Calculated properties

1. Ba2 Bi1 O6 Ta1 (No. 12), Ta-site Ru, 1 out of 4: DFT-r2SCAN (remark: doubtful) highest spin magnetic moment among all atomic sites 1.825 μ_B
2. Co1 F6 Pt1 (No. 148): HISS highest spin magnetic moment among all atomic sites 2.733 μ_B
3. O8 Ti3 V1 (No. 71), (0 1 0) face, slab thickness = 9.7 Å: rMS-RPBEl highest spin magnetic moment among all atomic sites 0.973 μ_B
4. H6 K2 Mn1 (No. 225): DD-r2SCANH highest spin magnetic moment among all atomic sites 3.392 μ_B
5. σ-Ni2P2O7 (P21/c), (010) surface, 4.9 Å film: r2SCAN+rVV10 (remark: not the ground state) highest spin magnetic moment among all atomic sites 1.689 μ_B
6. Mo1 S2 Ta1 Te2 (No. 156): HISS highest spin magnetic moment among all atomic sites 0.516 μ_B
7. O4 V1 Zr1 (No. 13): DFT-r2SCAN highest spin magnetic moment among all atomic sites 0.828 μ_B
8. O6 Ra2 Sn1 Zr1 (No. 225), Ra-site Rb, 1 out of 8: DFT-PBEsol highest spin magnetic moment among all atomic sites 0.044 μ_B
9. RbRuF6 (R-3m), (11-20) surface, 3.9 Å film: DFT-PBEsol highest spin magnetic moment among all atomic sites 1.723 μ_B
10. Ni4ZnO5 (C2/m), (100) surface, 12.8 Å film: DFT-HSE06 (remark: not the ground state) highest spin magnetic moment among all atomic sites 1.738 μ_B
11. F1 Fe1 O3 Te1 (No. 14): AK13 (remark: not the ground state) highest spin magnetic moment among all atomic sites 4.168 μ_B
12. Ta4MoWO12 (C2/m): HSEsol highest spin magnetic moment among all atomic sites 1.994 μ_B
13. Br1 Cl2 I1 Mn2 (No. 8): DFT (LDA) highest spin magnetic moment among all atomic sites 4.340 μ_B
14. phenacite-type Ge3N4, Ge-site Rh, 1 out of 18: DFT-r2SCAN (remark: doubtful: differences from other cells or methods may come from unequal k-meshes, smearings or other settings) highest spin magnetic moment among all atomic sites 0.425 μ_B
15. L12 CoPt3, (1 1 1) face, slab thickness = 8.8 Å: DFT-r2SCAN highest spin magnetic moment among all atomic sites 2.307 μ_B
16. As1 Mn1 O1 Sc1 (No. 129), neutral vacant O site, 32 atoms/cell: HISS highest spin magnetic moment among all atomic sites 4.373 μ_B
17. Ba1 Cr1 F8 Sr2 (No. 2): DFT-r2SCAN highest spin magnetic moment among all atomic sites 3.264 μ_B
18. Ag1 Er1 Te2 (No. 113): DFT-HSE06 highest spin magnetic moment among all atomic sites 2.956 μ_B
19. Al11 Ca8 Ni1 O26 (No. 81): DFT-PBEsol highest spin magnetic moment among all atomic sites 1.827 μ_B
20. Sr2LaNbN4 (Pmn21), neutral N vacancy (site 1 of 3), 32-atom cell: r2SCANh (remark: doubtful: differences from other cells or methods may come from unequal k-meshes, smearings or other settings) highest spin magnetic moment among all atomic sites 0.041 μ_B
21. Cd6 Mg1 Se8 Zn1 (No. 119), neutral vacant Cd site, 32 atoms/cell: revM11 highest spin magnetic moment among all atomic sites 0.353 μ_B
22. Ni1 O6 Ta2 (No. 136): PBEsol+U highest spin magnetic moment among all atomic sites 1.800 μ_B [measured: ordered moment 1.6 μB (for Ni, 1.5 K, neutron powder diffraction)]
23. Se4 V3 (No. 12): DFT-r2SCAN highest spin magnetic moment among all atomic sites 2.118 μ_B
24. F3 Gd1 (No. 62), (0 1 0) face, slab thickness = 3.5 Å: DFT-r2SCAN highest spin magnetic moment among all atomic sites 6.917 μ_B
25. Ca1 Fe1 O5 Sb1 (No. 15): optB88-vdW highest spin magnetic moment among all atomic sites 3.854 μ_B
26. Fe1 K3 O2 (No. 92): TASK highest spin magnetic moment among all atomic sites 3.001 μ_B
27. Co1 Cr1 Fe1 O4 (No. 74), Fe-site Ni, 1 out of 4: DFT-HSE06 (remark: not the ground state) highest spin magnetic moment among all atomic sites 4.044 μ_B
28. F6 K1 Mn1 V1 (No. 149), (11-20) face, slab thickness = 5.5 Å: r2SCAN+rVV10 highest spin magnetic moment among all atomic sites 4.164 μ_B
29. O6 Sr1 Ta2 (No. 62), Ta-site Re, 1 out of 8: r2SCAN+D3(BJ)-ATM (remark: doubtful: differences from other cells or methods may come from unequal k-meshes, smearings or other settings) highest spin magnetic moment among all atomic sites 1.029 μ_B
30. Mg2 N4 Si1 Sn1 (No. 17), neutral vacant Sn site, 32 atoms/cell: DFT-r2SCAN highest spin magnetic moment among all atomic sites 0.746 μ_B
31. Ba2 Fe1 Nb1 O6 (No. 225): N12 (remark: not the ground state) highest spin magnetic moment among all atomic sites 3.865 μ_B
32. Fe2HfF8 (I-42m), (110) surface, 3.5 Å film: DFT-HSE06 highest spin magnetic moment among all atomic sites 3.570 μ_B